With DFT (PBEsol), we obtain for the (110) surface of Zn₂OS (space group I-42d) (7.0 Å thick layer) a calculated bandgap energy of 1.8 eV. Measurements on ZnO0.5S0.5 (alloy) find a band gap of 2.6 eV (films by pulsed laser deposition and ALD).

Calculations on the (100) surface of SrMg₂Rh₂ intermetallic (space group P4/mbm) (7.8 Å thick layer) with r2SCAN meta-GGA yield an average nearest-neighbor distance of 2.618 Å, a film thickness measured between the outermost atomic centers of 5.958 Å and a shortest interatomic distance of 2.565 Å.

With HSE12s, we obtain for the (110) surface of calcium yttrium sulfide (CaYS₂) (space group P4/mmm) (11.0 Å thick layer) (remark: doubtful: it includes the strain energy of another functional's geometry) a γ_surf of 0.6 J m-2.

Calculations on β′-MoO₃ with DFT (PBEsol) yield a cell parameter a of 7.256 Å, a lattice constant b of 7.649 Å, a c of 10.68 Å and a β (conventional cell) of 132.6 °. Experimentally, it has a = 7.425 Å (neutron powder diffraction, on the paper's own axes).

With r²SCAN+rVV10, we obtain for CoCuAl₄ intermetallic (space group P3m1) a density of states within about 0.4 eV of the Fermi energy of 0.398 states/eV per atom, a near-E_F spin polarization of -22.21 % and a highest spin magnetic moment among all atomic sites of 1.043 μB.

Calculations on a 2D slab of tantalum palladium telluride (TaPdTe₂) (space group P2₁/c) (2-layer-thick film) with r²SCAN+D3(BJ) yield an average nearest-neighbor distance of 2.689 Å, an out-of-plane distance between the outermost atoms of 12.16 Å and a mean spacing of neighbouring layers of 7.353 Å.

With optPBE-vdW, we obtain for V₂Ni₁₃ intermetallic (space group P-1) (remark: doubtful: it includes the strain energy of another functional's geometry) a formation energy per atom of -0.1 eV atom⁻¹.

With DFT (PBEsol), we obtain for the (11-20) surface of Sn₂GeSe₃ (space group P3m1) (6.2 Å thick layer) an EA of 4.1 eV.

Calculations on a neutral gallium self-interstitial in InGa₃P₃Sb (space group Pmm2) (32-atom supercell, referenced to the pure elements) with DFT (PBEsol) yield a ΔE_f of 2.4 eV.

With HSE06 hybrid DFT, we obtain for the (110) surface of Pb7S2Se2Te3 (space group P-1) (8.5 Å film) an average nearest-neighbor distance of 2.819 Å, a film thickness measured between the outermost atomic centers of 7.750 Å and a shortest interatomic distance of 2.714 Å.

Calculations on the (10-10) surface of Ta2Fe3Co (space group P63/mmc) (8.1 Å film) with EAM (force field) yield a γ_surf of 2.5 J m-2.

With HSE06 hybrid DFT, we obtain for Al₂SeS₂ (space group Cc) an electron effective mass of 0.39 m0.

With r²SCAN-L, we obtain for Ba2Al2P2N (space group I4/mmm) an atomic volume of 24 A^3/atom.

Calculations on HfS2Cl2 (space group C2/m) with r2SCAN meta-GGA (remark: doubtful) yield an electron effective mass of 1.21 m0.

Calculations on a selenium-on-tellurium substitution (next to 3 Cd and 1 Zn) in cadmium zinc telluride (Cd₄ZnTe₅) (space group I-4) (1/15 substitution) with DSH yield a calculated widest gap in the density of states around E_F of 1.907 eV and a calculated E_LUMO − E_HOMO of 1.907 eV. In the lab, Cd0.8Zn0.2Te (alloy, F-43m) shows an optical gap of 1.57 eV (300 K, transmission cut-on energy, optical transmission).

Calculations on Ni₂Cu₃AlIn₄ intermetallic (space group Cm) with MACE-MPA-0 (machine-learned potential) yield a shear sound speed (polycrystalline) of 2.184 km/s and a Debye temperature derived from elastic moduli of 286.5 K.